First-principles data

orthorhombic tridymite (SiO<sub>2</sub>) (C222<sub>1</sub>, No. 20) by HSE06@PBE => calculated VBM–CBM gap 7.41 eV [experiment: SiO2 (amorphous): band gap 8.9 eV (approximate)]
Bi-IV (Cmce, No. 64) by PBE => crystal density 10.68 g/cm³, ⟨d<sub>NN</sub>⟩ 3.333 Å, cell parameter a 11.40 Å, length of lattice vector b 6.844 Å, unit-cell parameter c 6.668 Å, minimum nearest-neighbour distance for Bi 3.307 Å [experiment: Bi (Cmce): a = 4.53, c = 4.87 Å (film, 1 layer, 295 K, STM, on the paper's own axes); Bi (R-3m): density 9.78 g/cm³]
TiWSi<sub>4</sub> (Amm2, No. 38), (001)-plane biaxial strain: +1.6% by SevenNet-0 (machine-learned potential) => strain energy E<sub>s</sub> 4.016 meV atom⁻¹, average in-plane stress (tensile positive) 2.727 GPa
TaWMoAs3 (P-6m2) by PBE => density of states within about 0.4 eV of the Fermi energy 0.468 states/eV per atom
NbCo<sub>2</sub>Ru (P4/mmm, No. 123) by WC => ΔH<sub>f</sub> -0.19 eV/atom
B2 AuCd (Pm-3m) by r²SCAN => atomic volume 19.0 Å^3/atom [experiment: volume 18.30 Å³/atom (diffraction)]
Cu7Zn (P2/m), +1.6% biaxial strain in the (001) plane by PW91 (remark: doubtful: it includes the strain energy of another functional's geometry) => strain energy E<sub>s</sub> 5.680 meV atom⁻¹
Ba<sub>2</sub>ZrNbO<sub>6</sub> (P4/mmm, No. 123), uniaxially strained by -4.5% along [001] by PET-MAD-S 1.6 (machine-learned potential) => strain energy E<sub>s</sub> 30.35 meV atom⁻¹, σ<sub>uniaxial</sub> (tensile > 0) -16.22 GPa
cubic ZrN by PBE (remark: doubtful) => atomic volume 12.1 Å^3/atom [experiment: volume 11.99 Å³/atom (diffraction)]
CuIn<sub>2</sub>Te<sub>4</sub> (I-4, No. 82) by PBE+rVV10L => density of states within about 0.2 eV of the Fermi energy 0.514 states/eV per atom
RbBiO<sub>2</sub> (R-3m, No. 166) by SevenNet-l3i5 (machine-learned potential) => second-order elastic constant C<sub>44</sub> 22.98 GPa, VRH Poisson's ratio 0.291, aggregate compressional wave velocity V<sub>P</sub> 3.874 km/s, transverse elastic wave velocity in the polycrystal 2.102 km/s, Debye temperature derived from elastic moduli 260.5 K
Hf2CN (R-3m) by SevenNet-l3i5 (machine-learned potential) => atomic volume 12.1 Å^3/atom